First-principles data

rhombohedral ZrMoMn₂Ru₄ [R3̄m], biaxial ε∥ = -0.75%, (0001) plane
functional: PBEsol
near-Fermi-level density of states (DOS, window half-width ≈ 0.2 eV): 0.731 states/eV per atom
spin polarization around the Fermi energy: 56.76 %
largest atomic spin magnetic moment: 3.234 Bohr magnetons
energy relative to the unstrained structure: 2.460 meV atom⁻¹
avg. in-plane stress (+ = tension): -3.240 GPa

B2 AuZn [Pm-3m]
functional: WC
near-Fermi-level density of states (DOS, window half-width ≈ 0.2 eV): 0.235 states/eV per atom

α-CTa2 [P-3m1]
functional: PBEsol
near-Fermi-level density of states (DOS, window half-width ≈ 0.2 eV): 0.231 states/eV per atom
avg. Fermi velocity vF: 4.478 10⁵ m/s

Hf2NbO6 [P-3m1]
functional: PBE
near-Fermi-level density of states (DOS, window half-width ≈ 0.2 eV): 0.681 states/eV per atom

TiWRu3Ni3 [Pmm2], +4.5% biaxial strain in the (100) plane
functional: PBEsol
near-Fermi-level density of states (DOS, window half-width ≈ 0.2 eV): 1.023 states/eV per atom
energy relative to the unstrained structure: 38.80 meV atom⁻¹
avg. in-plane stress (+ = tension): 9.500 GPa

rhombohedral AgTaP₂ [R3̄m]
functional: PBE
remark: doubtful: the k-mesh, or the interpolation on it, may be too coarse
near-Fermi-level density of states (DOS, window half-width ≈ 0.2 eV): 0.346 states/eV per atom

orthorhombic Li₂Mg [Cmcm], at the lattice parameters of Li₂In
functional: LDA
near-Fermi-level density of states (DOS, window half-width ≈ 0.2 eV): 0.447 states/eV per atom

hcp Co
functional: LDA
near-Fermi-level density of states (DOS, window half-width ≈ 0.2 eV): 0.912 states/eV per atom
avg. Fermi velocity vF: 3.354 10⁵ m/s
spin polarization around the Fermi energy: -51.48 %
largest atomic spin magnetic moment: 1.581 Bohr magnetons
measured: ordered moment = 1.71 μB (powder, for Co)

L12 Pt3Mn [Pm-3m]
functional: PBEsol
near-Fermi-level density of states (DOS, window half-width ≈ 0.2 eV): 0.812 states/eV per atom
spin polarization around the Fermi energy: 21.75 %
largest atomic spin magnetic moment: 3.890 Bohr magnetons
measured: ordered moment = 3.72 μB (for Mn, Mn site, incompletely ordered alloy, polarized neutron diffraction)

Ti2CGa MAX phase [P63/mmc]
functional: SCAN
near-Fermi-level density of states (DOS, window half-width ≈ 0.2 eV): 0.319 states/eV per atom

hexagonal TiMoN₂ [P6₃/mmc]
functional: PBEsol
near-Fermi-level density of states (DOS, window half-width ≈ 0.2 eV): 0.599 states/eV per atom

FeSe, 2D form, in-plane strain: +1.5%, biaxial
functional: LDA
remark: doubtful
near-Fermi-level density of states (DOS, window half-width ≈ 0.2 eV): 0.653 states/eV per atom
energy relative to the unstrained structure: 4.269 meV atom⁻¹
mean in-plane 2D stress (positive = tensile): 1.268 N/m

monoclinic ordered PtGe₀.₅Si₀.₅ [P2₁/m], biaxial ε∥ = +0.5%, (001) plane
functional: PBEsol
near-Fermi-level density of states (DOS, window half-width ≈ 0.2 eV): 0.248 states/eV per atom
energy relative to the unstrained structure: 0.507 meV atom⁻¹
avg. in-plane stress (+ = tension): 1.294 GPa

CdSiP2 [P3m1]
functional: LDA
near-Fermi-level density of states (DOS, window half-width ≈ 0.2 eV): 0.334 states/eV per atom
avg. Fermi velocity vF: 4.036 10⁵ m/s

tetragonal Al₄Te [P4₂/nmc]
functional: PBE
near-Fermi-level density of states (DOS, window half-width ≈ 0.2 eV): 0.453 states/eV per atom

cubic AgCu₂Al [F4̄3m]
functional: LDA
near-Fermi-level density of states (DOS, window half-width ≈ 0.2 eV): 0.254 states/eV per atom
avg. Fermi velocity vF: 12.83 10⁵ m/s